Simulation summary

Formula  Symmetry  System  Theory  Remark  Result  lab value
In2Ga5N2Sb5  Cm  -  DFT (PBEsol)  -  mean distance from the N site to its 4 nearest neighbours 1.991 Å  -
hexagonal close-packed sodium  -  -  RPBE  -  density of states within about 0.2 eV of the Fermi level 0.471 states/eV per atom; mean Fermi velocity 10.52 10⁵ m/s; Drude plasma energy (mean over directions) 5.978 eV; Drude plasma energy (in the basal plane) 5.978 eV; Drude plasma energy (along c) 5.978 eV; resistivity times mean free path, ρλ (mean over directions) 14.10 10⁻¹⁶ Ω m²  Na (Im-3m): plasma energy = 5.7 eV (Drude fit to optical data), plasma energy = 5.91 eV (from optical plasma edge, core polarisation neglected); Na (bcc, Im-3m): plasma energy = 5.71 eV (optical)
CaSrSn2O6  Amm2  -  MACE-MPA-0+D3(BJ) (machine-learned potential)  -  formation energy -2.42 eV/atom  -
BiAsSeTe2  R3m  in the BiSbSeTe2 lattice  PET-MAD-S 1.6+D3(BJ) (machine-learned potential)  -  lowest optical phonon at the zone centre (negative if imaginary) 20.06 cm⁻¹  -
HgZn5Te6  Cm  -  Stillinger-Weber (force field)  -  volume 29.2 Å³/atom  -
rutile-type silica  -  -  DFT (PBEsol)  doubtful  calculated smallest direct gap 5.166 eV  optical gap = 8.75 eV (single crystal, 290 K, optical absorption threshold)
Pb2Sn2N3F3  Pmmm  -  DFT (PBE)  -  lowest optical phonon at the zone centre (negative if imaginary) -241.7 cm⁻¹  -
BST50  R3m  +0.75% (0001) biaxial strain  rigid-ion Morse (force field)  doubtful  energy relative to the unstrained cell 1.626 meV/atom; mean in-plane stress, positive in tension 2.745 GPa  -
Ga5P2As2Sb  Cm  (001) plane strained biaxially by -4.5%, remaining dimensions unchanged  DFT (PBEsol)  doubtful  hole mass (harmonic mean over directions) 0.161 m_e  -
ordered AlP0.5As0.5  Cm  -  DFT (PBE)  -  formation energy -0.55 eV/atom  -
PdNi3SiGe3  Pm  -  MACE-MPA-0 (machine-learned potential)  -  bulk modulus 129 GPa  -
TiCoSi  P-62m  -0.75% uniaxial deformation along [0001]  DFT (PBEsol)  -  calculated band gap 0.00 eV  -